With PBE, we obtain for Ir1 K1 La1 O4 (I4mm) a DOS near EF (about ±0.2 eV) of 0.548 states/eV per atom.
With PBEsol, we obtain for Mg3 S1 Te2 (P-3m1) a direction-averaged hole mass mh (harmonic mean) of 0.318 m0.
Calculations on Fe3 Ga1 Ta2 (P63/mmc) with PBEsol yield a DOS near EF (about ±0.4 eV) of 0.844 states/eV per atom, a DOS spin polarization near EF of 14.41 % and a largest local spin magnetic moment μ_spin of 1.590 μ_B.
With PBEsol, we obtain for In1 N5 Sc3 Y1 (R3m) an a of 3.258 Å, a c of 39.41 Å, a crystal density of 5.620 g/cm^3 and a mean nearest-neighbour distance of 2.276 Å.
With Stillinger-Weber (force field), we obtain for cubic cadmium sulfide (F-43m) (-3% (111) biaxial strain) a V/N of 23.7 Å³/atom. Experiment gives unstrained CdS (F-43m) a volume of 24.81 Å³/atom (diffraction).
With LDA, we obtain for S3 Se7 Sn5 (Cm) an electron effective mass m* of 0.27 m0.
With r2SCAN, we obtain for Al4 Mg1 O8 Pb1 (F-43m) (remark: without LO-TO splitting) a top zone-centre optical mode of 856 cm⁻¹.
With PET-MAD-S 1.6 (machine-learned potential), we obtain for B1 Ga2 N3 (R3) a single-crystal elastic constant C44 of 118.7 GPa, a Poisson's ratio from the Hill-averaged bulk and shear moduli of 0.256, a HV (empirical estimate) of 20.87 GPa, a polycrystalline longitudinal sound velocity of 8.608 km/s, a polycrystalline transverse sound velocity of 4.927 km/s and a Debye temperature from elastic constants of 773.7 K.
Calculations on hcp Tc (P63/mmc) with PBEsol yield a DOS near EF (about ±0.2 eV) of 0.967 states/eV per atom, an average Fermi velocity of 5.172 10⁵ m/s and a temperature of fusion (T_fus) of 2515 K. As measured, Tc (P63/mmc) has a melting point of 2157 °C (hexagonal).
Calculations on CaO2 (calcium peroxide) (I4/mmm) with PBEsol yield an electron effective mass m* of 1.37 m0.
Calculations on Hf2ZrTiO8 (Cm) with PBEsol yield an electron effective mass m* of 0.98 m0.
Calculations on a sheet of InBiSTe2 with PBEsol (remark: doubtful) yield an electron affinity (EA) of 4.93 eV.
With PBEsol, we obtain for LiTiAg2 (Fm-3m) a crystal density of 7.098 g/cm^3, a mean nearest-neighbour distance of 2.739 Å, an a of 6.326 Å and an avg. NN distance at the Ag site (8 neighbors) of 2.739 Å.
With PBEsol, we obtain for C2 Si1 W1 (P3m1) (-0.75% (0001) biaxial strain) a strain perpendicular to the (0001) plane of 0.423 %.
Calculations on Al4P3As (Amm2) (-1% biaxial strain in the (001) plane) with PBE yield an electron effective mass m* of 0.31 m0.
With PET-OMat-S (machine-learned potential), we obtain for A15 Nb3Pt (Pm-3n) (at 8 GPa) a lowest zone-center optical phonon frequency (negative if imaginary) of 110.3 cm⁻¹.
With r2SCAN, we obtain for a nanosheet of Bi1 I6 Sb1 (remark: doubtful: it includes the strain energy of another functional's geometry) a formation energy of -0.62 eV per atom.
Calculations on Al1 Ga2 In2 P5 (R3m) (P = 0.5 GPa) with PBE+D3(BJ) yield an electron effective mass m* of 0.10 m0.
Calculations on Co3 Ge2 Ni1 (Pm) with MACE-MPA-0 (machine-learned potential) (remark: without LO-TO splitting) yield a top zone-centre optical mode of 283 cm⁻¹.
Calculations on Hf1 O8 Si1 Sn2 (Cmm2) (-0.75% strain applied along the [010] axis) with PBEsol yield an electron effective mass m* of 0.31 m0.
With HSE06@PBE, we obtain for Hg2 Mg1 S4 Zn1 (P3m1) a computed min. direct gap of 1.200 eV.
Calculations on Ag4 Na1 Sb2 (R-3m) with r2SCAN yield a crystal density of 7.238 g/cm^3, a mean nearest-neighbour distance of 2.886 Å, an a of 4.675 Å, a c of 25.38 Å and an average distance from the Ag site to its first coordination shell of 2.923 Å.
Calculations on RbAgO (I4/mmm) with GLLB-SC yield a computed min. direct gap of 3.625 eV.
With PBEsol, we obtain for Cd2Ta2O7 (Fd-3m) a V/N of 12.7 Å³/atom. Experiment gives it a volume of 12.71 Å³/atom (diffraction).
With PET-OMat-S (machine-learned potential), we obtain for Al8 Ni2 Pt1 Ru1 (C2) a formation energy of -0.51 eV per atom.
Calculations on In4B2P5As (Pm) with PBE yield a crystal density of 4.664 g/cm^3, a mean nearest-neighbour distance of 2.260 Å, an a of 5.666 Å, a cell parameter along the b axis of 3.826 Å, a c of 11.67 Å and an angle β between the conventional lattice vectors a and c of 90.19 degrees.
Calculations on HfPtSe4 (P2/m) with vdW-DF-C09 yield a V/N of 22.7 Å³/atom.
With r2SCAN, we obtain for CsI (cesium iodide) (Fm-3m) (+3% (001) biaxial strain) a direction-averaged hole mass mh (harmonic mean) of 1.464 m0, an elastic strain energy of 7.117 meV/atom and a mean biaxial stress (tension positive) of 0.616 GPa.
With MACE-MPA-0 (machine-learned potential), we obtain for Ag2 K3 O2 Rb3 (P4mm) a lowest zone-center optical phonon frequency (negative if imaginary) of 34.74 cm⁻¹.
Calculations on Co3 Nb2 Ru3 (P-4m2) (-0.5% strain applied along the [100] axis) with PBEsol yield a DOS near EF (about ±0.2 eV) of 1.087 states/eV per atom, an elastic strain energy of 0.247 meV/atom and a uniaxial normal stress (compression negative) of -0.965 GPa.
Calculations on Ca1 Cr1 O5 Sn1 (C2/c) with PBE+U yield a V/N of 13.6 Å³/atom.
Calculations on Mo2 S10 Sn3 (C2/m) (+1.2% strain applied along the [010] axis) with rev-vdW-DF2 yield an a of 22.19 Å, a cell parameter along the b axis of 3.520 Å, a c of 8.357 Å, a crystal density of 4.537 g/cm^3, a mean nearest-neighbour distance of 2.507 Å and a shortest center-to-vertex distance in the Sn coordination polyhedron of 2.538 Å.